{"formula": "AuRb2I", "sg": "Cmcm", "xc": "WC", "V/N [Å3/atom]": 41.3}
{"formula": "Al2GaHf", "sg": "I4/mmm", "xc": "SCAN", "V/N [Å3/atom]": 16.8}
{"formula": "AlAgLa4", "sg": "P4/mmm", "xc": "r2SCAN", "V/N [Å3/atom]": 30.2}
{"formula": "In3GaAsBi3", "sg": "R3m", "xc": "r2SCAN", "V/N [Å3/atom]": 34.3}
{"formula": "Ga2O3", "sg": "R-3", "xc": "rMS-RPBEl", "remark": "doubtful: the cell isn't fully relaxed", "V/N [Å3/atom]": 10.5, "measured": "Ga2O3 (C2/m): volume = 10.44 Å³/atom (273 K, diffraction)"}
{"formula": "In2SbTe", "sg": "P4/mmm", "xc": "HSE06", "V/N [Å3/atom]": 28.8}
{"formula": "Ga2PdLaSi", "sg": "I4mm", "xc": "r2SCAN", "V/N [Å3/atom]": 19.4}
{"formula": "Ta2MgO6", "sg": "P4_2/mnm", "xc": "PET-OMat-S+D3(BJ) (machine-learned potential)", "V/N [Å3/atom]": 11.5, "measured": "volume = 11.38 Å³/atom (diffraction)"}
{"formula": "ZnMg2BN3", "sg": "P6_3/mmc", "xc": "optB86b-vdW", "V/N [Å3/atom]": 12.2}
{"formula": "RuCuAl", "sg": "P-3m1", "xc": "r2SCAN-L", "V/N [Å3/atom]": 13.0}
{"formula": "LiScNiSi", "sg": "F-43m", "case": "+1.2% biaxial strain in the (001) plane", "xc": "rev-vdW-DF2", "V/N [Å3/atom]": 13.3}
{"formula": "NbHfZrN3", "sg": "P3m1", "case": "biaxial ε_∥ = -2.25%, (0001) plane", "xc": "PBEsol", "V/N [Å3/atom]": 11.0}
{"formula": "Si2GeSn", "sg": "Fmm2", "case": "+1% uniaxial strain along [001]", "xc": "HSE06", "V/N [Å3/atom]": 25.5}
{"formula": "Zn6Pd3Ti2Zr", "sg": "Imm2", "xc": "r2SCAN", "V/N [Å3/atom]": 15.0}
{"formula": "ordered Zn1.5Cd0.5OS", "sg": "C2", "xc": "r2SCAN+D3(BJ)", "V/N [Å3/atom]": 16.1}
{"formula": "PdPtCo2Si2", "sg": "P4mm", "xc": "r2SCAN", "V/N [Å3/atom]": 12.5}